Computed values

formula; space group; method; volume [Å³ per atom]; experimental value
Cs₂NaVO₄; No. 11; PBEsol; 19.0; volume = 20.14 Å³/atom (diffraction)
ZrCr₆P₄; No. 187; r2SCAN; 12.4; -